First-principles data

With HSE06, we obtain for MgCdZnO3 (R3m) a minimum optical phonon frequency ω$_{min}$ at the Γ point (imaginary modes negative) of 61.12 cm-1.

Calculations on AuInGa2 (P4/mmm) (on the lattice of AuInSn2) with PBEsol yield a DOS within ~0.2 eV of E$_F$ of 0.468 states/eV per atom, a polarization-averaged intraband plasma energy of 7.230 eV, a ħω_p,ab of 7.338 eV, a ħω_p,c of 7.009 eV, a product of resistivity and electron mean free path, averaged over directions of 10.13 10⁻¹⁶ Ω m² and an in-plane ρλ product of 9.787 10⁻¹⁶ Ω m².

Calculations on CaPd2P4 (I4/mmm) with PBEsol yield a G$_H$ of 25.98 GPa, a modulus of elasticity (Hill average) of 72.14 GPa, an elastic stiffness constant C$_{11}$ of 195.9 GPa, an elastic stiffness constant C$_{12}$ of 58.49 GPa, an elastic stiffness constant C$_{13}$ of 70.05 GPa and an elastic stiffness constant C$_{33}$ of 180.7 GPa.

With vdW-DF3-opt1, we obtain for IrNb (P4/mmm) a DOS within ~0.2 eV of E$_F$ of 0.802 states/eV per atom and a mean magnitude of the group velocity on the Fermi surface of 6.309 10⁵ m/s.

With optPBE-vdW, we obtain for MoNbRu$_4$Ti$_2$ (P4/mmm) a V/N of 15 Å³/atom.

With vdW-DF, we obtain for SrAl$_2$O$_4$ (strontium aluminate) (P2$_1$/m) a V/N of 12 Å³/atom. Experimentally, SrAl2O4 (P21) has a volume of 13.71 Å³/atom (diffraction).

With PET-OMat-S (machine-learned potential), we obtain for AlCu$_2$Ni (Pmm2) a G$_H$ of 55.43 GPa, a modulus of elasticity (Hill average) of 147.9 GPa, a Poisson's ratio from the Hill-averaged bulk and shear moduli of 0.334, a longitudinal sound velocity v$_l$ (polycrystalline) of 5.497 km/s, a speed of sound (shear waves, polycrystal) of 2.746 km/s and a θ$_D$ from elastic constants of 400.4 K.

Calculations on Hf2SnN MAX phase (P63/mmc) with MS-B86bl yield a heat of formation of -1.0 eV per atom.

Calculations on antiperovskite Ca$_3$OSn (ε$_{biax}$ = +0.75% in the (110) plane) with PBEsol yield a V/N of 22 Å³/atom. Experiment gives unstrained Ca3OSn (Pm-3m) a volume of 22.59 Å³/atom (diffraction).

Calculations on H$_6$LiNa$_2$Rh (P$\bar{3}$m1) (ε$_{biax}$ = +1.6% in the (0001) plane) with RS-DDH yield a computed direct gap E$_g$,dir of 5.791 eV.

Calculations on AgGeInSe$_4$ (I$\bar{4}$) ([001] axis strained uniaxially by +1%) with r2SCAN yield a total energy per atom referenced to zero strain of 0.225 meV/atom and a uniaxial stress (tension positive) of 0.273 GPa.

With r2SCAN+D3(BJ), we obtain for ClLuO$_4$Sb$_2$ (P4/mmm) a static relative permittivity of 33.